ilmenite-type zinc tin trioxide
functional: HSE
calculated largest eigenvalue gap in the neighborhood of the Fermi level: 3.357 eV
calculated gap between the highest occupied and lowest unoccupied levels: 3.357 eV
expt.: band gap 3.7 eV (powder, optical absorption)

nickel titanium oxide (R3c), Cu at the Ni position, substituted fraction x = 1/8
functional: HSE
remark: not the ground state; doubtful
calculated largest eigenvalue gap in the neighborhood of the Fermi level: 2.838 eV

wurtzite-stannite copper zinc tin sulfide, Te at the S position (site 1 of 3), substituted fraction x = 1/16
functional: r²SCAN
calculated largest eigenvalue gap in the neighborhood of the Fermi level: 0.569 eV
calculated gap between the highest occupied and lowest unoccupied levels: 0.290 eV

ScAg2CoF7 (Imma), Ca at the Sc position, substituted fraction x = 1/4
functional: r²SCAN
remark: not the ground state
calculated largest eigenvalue gap in the neighborhood of the Fermi level: 1.188 eV

B1 lead sulphide, Si at the Pb position, substituted fraction x = 1/16
functional: r²SCAN
remark: doubtful: the k-points may have missed a band edge, or a crossing of bands
calculated largest eigenvalue gap in the neighborhood of the Fermi level: 0.291 eV
calculated gap between the highest occupied and lowest unoccupied levels: 0.291 eV
expt.: undoped PbS (NaCl type, Fm-3m): band gap 0.42 eV (300 K, direct)

MgZnGe3O8 (Cm), Sb at the Ge position (site 1 of 2), 16.7% Sb doping
functional: HSE
calculated largest eigenvalue gap in the neighborhood of the Fermi level: 3.463 eV
calculated gap between the highest occupied and lowest unoccupied levels: 0.000 eV

InGa6N7 (R3)
functional: HSE
calculated largest eigenvalue gap in the neighborhood of the Fermi level: 2.519 eV
calculated gap between the highest occupied and lowest unoccupied levels: 2.519 eV

In3GaTeS3 (Pm), neutral In vacancy defect (next to 1 Ga, 1 S and 4 Te), supercell of 32 atoms
functional: HSE
calculated largest eigenvalue gap in the neighborhood of the Fermi level: 1.035 eV
calculated gap between the highest occupied and lowest unoccupied levels: 0.000 eV

CaZrTeO6 (P312), N substituting for O, 1 in 18
functional: HISS
calculated largest eigenvalue gap in the neighborhood of the Fermi level: 4.131 eV
calculated gap between the highest occupied and lowest unoccupied levels: 4.131 eV
net magnetic moment of the simulation cell (spin only): 1 μB
highest spin magnetic moment among all atomic sites: 0.738 μB

Ag2CdSiS4 (Pmn21), Ge at the Si position, substituted fraction x = 1/4
functional: r²SCAN
calculated largest eigenvalue gap in the neighborhood of the Fermi level: 1.403 eV
calculated gap between the highest occupied and lowest unoccupied levels: 1.403 eV
expt.: undoped Ag2CdSiS4 (Pmn21): band gap 2.56 eV (powder, diffuse reflectance)

rhodochrosite (manganese(II) carbonate)
functional: GGA-PBEsol
calculated largest eigenvalue gap in the neighborhood of the Fermi level: 2.131 eV
calculated gap between the highest occupied and lowest unoccupied levels: 2.131 eV

Ag4Cl3Br (I-42m), S at the Cl position (site 2 of 2), substituted fraction x = 1/12
functional: HSE
calculated largest eigenvalue gap in the neighborhood of the Fermi level: 1.917 eV
calculated gap between the highest occupied and lowest unoccupied levels: 0.000 eV

calcium magnesium nitride (P-3m1), As at the N position, substituted fraction x = 1/18
functional: WC
calculated largest eigenvalue gap in the neighborhood of the Fermi level: 1.703 eV
calculated gap between the highest occupied and lowest unoccupied levels: 1.703 eV
expt.: undoped CaMg2N2 (trigonal P-3m1): band gap 3.2 eV (powder, 300 K, diffuse reflectance)

HfSiO4 (I41/amd), Ba substituting for Hf, 1 in 8
functional: r²SCAN
calculated largest eigenvalue gap in the neighborhood of the Fermi level: 5.276 eV
calculated gap between the highest occupied and lowest unoccupied levels: 0.153 eV
expt.: undoped HfSiO4 (amorphous): band gap 6.0 eV

CuSiO3 (Pmma), Ti substituting for Cu, 1 in 6
functional: r2SCAN+D3(BJ)
remark: not the ground state; doubtful: the moment doesn't fit the electron count, so bands are partly filled on this k-mesh
calculated largest eigenvalue gap in the neighborhood of the Fermi level: 1.254 eV
calculated gap between the highest occupied and lowest unoccupied levels: 0.000 eV
expt.: undoped CuSiO3 (dehydrated dioptase, R-3): band gap 3.52 eV (powder, 300 K, UV-VIS reflectance)

Ca2SeTe (P4/mmm)
functional: BLYP
calculated largest eigenvalue gap in the neighborhood of the Fermi level: 1.883 eV
calculated gap between the highest occupied and lowest unoccupied levels: 1.883 eV